MS2 predicts that ScGaAl2P4 (P4/mmm) has a density of states within about 0.2 eV of the Fermi level of 0.262 states/eV per atom.
GFN1-xTB (tight binding) predicts that GeSi7 (Amm2, #38) (-0.5% uniaxial strain along [001]) has an energy relative to the unstrained cell of 0.154 meV/atom and a uniaxial stress, positive in tension of -0.436 GPa.
HSE03 gives BaFe2PbO6 (P4/mmm, #123) (-2.4% biaxial strain in the (001) plane) a calculated band gap of 0.00 eV.
PBEsol gives Ta2NbPN2 (Pm, #6) an energy of formation of -0.97 eV/atom.
PBE+U gives Bi2RuFeO6 (R3) (+1% biaxial strain in the (0001) plane) a density of states within about 0.2 eV of the Fermi level of 0.421 states/eV per atom, a spin polarisation near the Fermi level of -80.79 % and a largest spin moment on one atom of 4.087 μB.
PBE0@PBE predicts that Pb2MoO5 (lead oxymolybdate) (C2/m, #12) has a calculated smallest direct gap of 4.991 eV.
PET-MAD-S 1.6 (machine-learned potential) gives Ti5C2N3 (R-3m) an elastic constant C44 of 192.1 GPa, a Poisson's ratio (Hill average) of 0.230, a longitudinal speed of sound in a polycrystal of 9.715 km/s, a transverse speed of sound in a polycrystal of 5.756 km/s and an elastic Debye temperature of 886.4 K. Experimentally, Ti5C2N3 (alloy, Fm-3m) has a Poisson's ratio of 0.212 (298 K, sound velocity).
PET-OMat-S (machine-learned potential) gives K2TaNbO6 (P4/mmm, #123) (-1% biaxial strain in the (001) plane) a volume of 13.0 Å³/atom.